First-principles data

In the lab, unstrained Fe3Ge (Pm-3m) shows an ordered moment of 2.2 μB (for Fe, magnetization and Mossbauer spectroscopy). Calculations on cubic Fe₃Ge (space group Pm-3m) (uniaxial strain ε = -2% along [111]) with r²SCAN yield a N(E) within ~0.2 eV of EF of 0.397 states/eV per atom, an average electron speed at the Fermi level of 5.208 10⁵ m/s, a spin polarization around the Fermi energy of 9.70 %, a maximum atom-resolved spin moment of 2.729 μB, an E(ε) − E(0) of 4.601 meV atom⁻¹ and a uniaxial stress σ (positive in tension) of -5.820 GPa.
Calculations on hexagonal Ca₂PtAuP₂ (space group P-6m2) (+1.5% (001) biaxial strain) with GGA-PBEsol yield a lowest zone-centre optic mode frequency (negative when imaginary) of 51.83 cm^-1.
With GGA-PBEsol, we obtain for tetragonal Y₂Hf₂RuIr₃ (space group I4mm) an incompressibility of 169 GPa.
With PET-OMat-S (machine-learned potential), we obtain for tetragonal Hf₂TaIn (space group P4/mmm) an elastic stiffness constant C44 of 92.16 GPa and a polycrystalline Poisson's ratio ν (Hill average) of 0.325.
Calculations on orthorhombic LaNi₄Ga (space group Cmmm) with PET-OMat-S (machine-learned potential) yield a V/N of 15 A^3/atom.
With GGA-PBEsol, we obtain for orthorhombic BaMgAg₂Ga (space group Imm2) a V/N of 24 A^3/atom.
With PET-MAD-S 1.6+D3(BJ) (machine-learned potential), we obtain for monoclinic AsP₅ (space group Cm) a V/N of 20 A^3/atom.
Calculations on cubic NaCaBi (space group F-43m) with LDA yield an incompressibility of 30 GPa.
With r²SCAN, we obtain for tetragonal AgCuAl₄ (space group P4/mmm) a mass density of 4.527 g/cm3, an average nearest-neighbor distance ⟨dNN⟩ of 2.504 angstrom, a lattice parameter a of 4.082 angstrom, a c of 6.151 angstrom and a ⟨dNN⟩ (Al site, 9-fold coordination) of 2.731 angstrom.
With HSE06, we obtain for monoclinic Cd₅ZnSeS₃Te₂ (space group Cm) ((010) in-plane biaxial strain of -3%, no out-of-plane cell relaxation) a lowest zone-centre optic mode frequency (negative when imaginary) of 29.72 cm^-1.
With LAK, we obtain for monoclinic Ga₂BAlN₃Sb (space group Pm) (remark: doubtful: it includes the strain energy of another functional's geometry) a formation energy of -0.3 eV atom⁻¹.
With GGA-PBEsol, we obtain for GaAl2N3 (space group Imm2) (-2% biaxial strain in the (001) plane) an E(ε) − E(0) of 7.738 meV atom⁻¹ and an average in-plane stress (σxx + σyy)/2 (tensile > 0) of -5.828 GPa.